Calculated properties

| Compound | Symmetry | System | Functional | Remark | Result | measured |
|---|---|---|---|---|---|---|
| Pt3Au | No. 221 | - | DFT (PBEsol) | - | near-Fermi-level density of states (DOS, window half-width ≈ 0.2 eV) 1.050 states/eV per atom; average Fermi velocity 4.035 10⁵ m/s; G_Hill 63.84 GPa; Hill-averaged Young's modulus 176.9 GPa; elastic tensor component C11 316.5 GPa; elastic tensor component C12 229.2 GPa | - |
| Pb2ZrTiO6 | No. 160 | - | revPBE | doubtful: it includes the strain energy of another functional's geometry | energy difference ΔE with respect to the Pmm2 phase 10.99 meV atom⁻¹ | - |
| PbCdTe2 | P3m1 | - | SevenNet-l3i5 (machine-learned potential) | without LO-TO splitting | highest-frequency Γ mode without LO–TO splitting 135 1/cm | - |
| B2 CuZn | - | - | PW91 | - | cell volume per atom 12.7 Å3/atom | volume 12.77 Å³/atom (diffraction) |
| YRu3SnSi | No. 187 | - | DFT (PBE) | - | unit cell dimension a 5.670 angstrom; lattice parameter c 3.899 angstrom; calculated density 8.245 g/cm^3; mean distance to the closest neighbouring atom 2.637 angstrom; shortest center-to-vertex distance in the Ru coordination polyhedron 2.485 angstrom; largest Ru–ligand distance in the first coordination shell 3.002 angstrom | - |
| Pb2Sn4SSe5 | No. 8 | under uniaxial strain of -1% in the [001] direction | r2SCAN meta-GGA | - | unit cell dimension a 22.18 angstrom; cell parameter along the b axis 4.270 angstrom; lattice parameter c 7.479 angstrom; calculated density 6.533 g/cm^3; mean distance to the closest neighbouring atom 2.875 angstrom; shortest center-to-vertex distance in the S coordination polyhedron 2.718 angstrom | - |
| Pt2NiGe2 | Amm2 | at 2.5 GPa | DFT-LDA | - | near-Fermi-level density of states (DOS, window half-width ≈ 0.2 eV) 0.424 states/eV per atom | - |
| FeS | P4/nmm | - | r²SCAN+rVV10 | - | theoretical electronic band gap 0.00 eV | FeS (phase not stated): band gap 0.1 eV |
| zinc-blende Sn0.5Ge0.5 | - | - | DFT (PBEsol) | - | cell volume per atom 28.5 Å3/atom | - |
| CO2 | P43212 | - | DFT (PBEsol) | - | calculated density 3.218 g/cm^3; mean distance to the closest neighbouring atom 1.374 angstrom; unit cell dimension a 4.029 angstrom; lattice parameter c 5.596 angstrom; ⟨d_NN⟩ (C site, 4-fold coordination) 1.396 angstrom | CO2 (dry ice, Pa-3): density 1.563 g/cm³ |
| ordered PdTe0.5Se1.5 | No. 4 | - | DFT (PBEsol) | - | shortest center-to-vertex distance in the Pd coordination polyhedron 2.539 angstrom; largest Pd–ligand distance in the first coordination shell 2.682 angstrom | - |
| diamond-cubic Ge | - | pressure: 1.5 GPa | GFN1-xTB (tight binding) | - | G_Hill 35.29 GPa; Hill-averaged Young's modulus 91.96 GPa; elastic tensor component C11 114.0 GPa; elastic tensor component C12 59.57 GPa; elastic tensor component C44 41.99 GPa; ν (Hill average) 0.303 | Ge (Fd-3m) at ambient pressure: shear modulus 54.8 GPa, Young's modulus 131.1 GPa (298 K), C12 48.3 GPa (single crystal, 298 K); Ge (diamond cubic, Fd-3m) at ambient pressure: Poisson's ratio 0.278 (125 to 375 K); Ge (diamond structure, Fd-3m) at ambient pressure: C11 126 GPa (298 K), C44 67.7 GPa (298 K) |
| LuScNi4O8 | C2/m | - | DFT (PBEsol) | - | calculated density 6.443 g/cm^3; mean distance to the closest neighbouring atom 1.908 angstrom; unit cell dimension a 15.55 angstrom; cell parameter along the b axis 3.352 angstrom; lattice parameter c 5.809 angstrom; β (conventional cell) 97.22 deg | - |
| rock-salt KF | - | - | GW (G0W0 from PBE) | - | theoretical electronic band gap 9.51 eV | band gap 11.0 eV (NaCl structure, approximate value) |
| Hf2TiVO8 | No. 3 | ε = +2.4% along [010], all other strain components zero | DFT (PBEsol) | - | max. atomic spin moment m_s 0.943 μ_B; ΔE vs. the undeformed cell 6.169 meV atom⁻¹; σ (uniaxial, tension positive) 6.871 GPa | - |
| TiHf2NbO8 | No. 3 | under uniaxial strain of -1.5% in the [010] direction | r2SCAN meta-GGA | doubtful: the average over energy may be far from the value at the Fermi level itself, and can even change the other way | near-Fermi-level density of states (DOS, window half-width ≈ 0.4 eV) 0.238 states/eV per atom; spin polarization near E_F 80.69 % | - |
| BAl3Sb4 | No. 38 | - | PET-MAD-S 1.6 (machine-learned potential) | - | cell volume per atom 26.5 Å3/atom | - |
| Bi2InSb3Se9 | - | 2D sheet | HSE06@PBE | doubtful | VBM depth below vacuum 5.58 eV | - |
| Li2BaTa2O7 | No. 139 | under uniaxial strain of +0.75% in the [110] direction | SCAN | - | hole conductivity effective mass (directional harmonic mean) 1.456 m_e | - |
| AlTaO4 | No. 119 | -3% (001) biaxial strain, out-of-plane dimension fixed | DFT (PBE) | - | wavenumber of the lowest-lying optical phonon at the Brillouin zone centre (negative if imaginary) 161.2 1/cm; direction-averaged optical dielectric constant 4.403; zero-frequency electronic refractive index (directional average) 2.098; Δn (n_e − n_o) 0.021 | - |
| Ag3Cu3Sn2 | No. 25 | biaxially strained by +1.5% in the (100) plane | DFT-LDA | - | cell volume per atom 15.8 Å3/atom | - |
| ordered Mg0.25Zn0.75Se | No. 156 | biaxially strained by +1.5% in the (0001) plane | DFT-LDA | - | cell volume per atom 23.0 Å3/atom | - |
| ZnSnS2 | No. 99 | - | rev-vdW-DF2 | - | cell volume per atom 22.4 Å3/atom | - |
| LiAlH4 | No. 215 | biaxially strained by +0.75% in the (110) plane | DFT (PBEsol) | - | wavenumber of the lowest-lying optical phonon at the Brillouin zone centre (negative if imaginary) 236.5 1/cm; direction-averaged optical dielectric constant 3.376 | - |